Simulation summary

With PBE+D3(BJ), we obtain for TaIrS4 [Pmn21] a lattice parameter along the a axis of 3.461 Å, a lattice parameter b of 11.23 Å, a unit-cell edge length c of 11.48 Å, a crystal density of 7.460 g/cm3, a mean nearest-neighbour (NN) spacing of 2.391 Å and a minimum distance from S to its nearest neighbors of 2.345 Å. Calculations on InAl2P3 [Pmm2] with DFT (PBE) yield a lattice parameter along the a axis of 3.991 Å, a lattice parameter b of 11.99 Å, a unit-cell edge length c of 5.647 Å, a crystal density of 3.215 g/cm3, a mean nearest-neighbour (NN) spacing of 2.413 Å and a minimum distance from Al to its nearest neighbors of 2.376 Å. In experiments on RuO4 (brown) at ambient pressure, the density is 3.29 g/cm³. Calculations on cubic ruthenium tetraoxide (pressure: 0.5 GPa) with r²SCAN+D3(BJ) yield a lattice parameter along the a axis of 8.263 Å, a crystal density of 3.887 g/cm3, a mean nearest-neighbour (NN) spacing of 1.688 Å, a minimum distance from O to its nearest neighbors of 1.688 Å, a maximum first-shell O–neighbour separation r_max of 1.688 Å and a volume strain ε_V of -2.907 %. Experiment gives Sr3Ir2O7 (Ccce) a = 5.511, b = 5.512, c = 20.883 Å (orthorhombic Ruddlesden-Popper n=2, Bbeb, single crystal, 295 K, Bbeb setting, synchrotron single-crystal x-ray diffraction, on the paper's own axes). With DFT (r2SCAN), we obtain for Ruddlesden–Popper Sr3Ir2O7 [Ccce] a lattice parameter along the a axis of 5.504 Å, a lattice parameter b of 20.95 Å, a unit-cell edge length c of 5.504 Å, a crystal density of 7.947 g/cm3, a mean nearest-neighbour (NN) spacing of 2.118 Å and a minimum distance from O to its nearest neighbors of 1.998 Å. Calculations on AuZnP3 [C2/m] (-3% [100] uniaxial strain) with DFT (PBEsol) yield a lattice parameter along the a axis of 5.788 Å, a lattice parameter b of 14.77 Å, a unit-cell edge length c of 4.620 Å, a crystal density of 6.657 g/cm3, a mean nearest-neighbour (NN) spacing of 2.264 Å and a minimum distance from Au to its nearest neighbors of 2.332 Å. With DFT (r2SCAN), we obtain for TaNbCN [P3m1] a lattice parameter along the a axis of 2.999 Å, a unit-cell edge length c of 5.731 Å, a crystal density of 11.15 g/cm3, a mean nearest-neighbour (NN) spacing of 2.239 Å, a minimum distance from N to its nearest neighbors of 2.252 Å and a maximum first-shell N–neighbour separation r_max of 2.266 Å. Calculations on Pb8SeTe7 [C2/m] (-0.8% [010] uniaxial strain) with DFT (PBE) yield a lattice parameter along the a axis of 30.33 Å, a lattice parameter b of 4.577 Å, a unit-cell edge length c of 8.006 Å, a crystal density of 7.885 g/cm3, a mean nearest-neighbour (NN) spacing of 3.231 Å and a minimum distance from Pb to its nearest neighbors of 3.156 Å. With DFT (PBE), we obtain for CrMnSe2 [P-3m1] (at 10 GPa) (remark: not the ground state) a lattice parameter along the a axis of 3.648 Å, a unit-cell edge length c of 5.696 Å, a crystal density of 6.700 g/cm3, a mean nearest-neighbour (NN) spacing of 2.531 Å, a minimum distance from Cr to its nearest neighbors of 2.518 Å and a maximum first-shell Cr–neighbour separation r_max of 2.848 Å. Calculations on HfZr4O10 [I4/mmm] with DFT (PBEsol) yield a lattice parameter along the a axis of 3.576 Å, a unit-cell edge length c of 25.29 Å, a crystal density of 7.222 g/cm3, a mean nearest-neighbour (NN) spacing of 2.188 Å, a minimum distance from O to its nearest neighbors of 2.181 Å and a maximum first-shell O–neighbour separation r_max of 2.194 Å. With DFT (PBEsol), we obtain for NbSi5C6 [P3m1] (under biaxial strain of +1.6% in the (0001) plane) a lattice parameter along the a axis of 3.166 Å, a unit-cell edge length c of 15.57 Å, a crystal density of 3.753 g/cm3, a mean nearest-neighbour (NN) spacing of 1.919 Å, a minimum distance from Si to its nearest neighbors of 1.894 Å and a maximum first-shell Si–neighbour separation r_max of 1.926 Å. Calculations on TaNbP2 [Imm2] (+0.5% [100] uniaxial strain) with DFT (PBE) yield a lattice parameter along the a axis of 3.349 Å, a lattice parameter b of 3.340 Å, a unit-cell edge length c of 11.42 Å, a crystal density of 8.727 g/cm3, a mean nearest-neighbour (NN) spacing of 2.539 Å and a minimum distance from Nb to its nearest neighbors of 2.539 Å. Calculations on Tl2LiScF6 [Fm-3m] (pressure: 6 GPa) with DFT (PBE) yield a lattice parameter along the a axis of 8.190 Å, a crystal density of 6.948 g/cm3, a mean nearest-neighbour (NN) spacing of 2.207 Å and a Tl-site bond length averaged over the 12 nearest neighbours of 2.896 Å.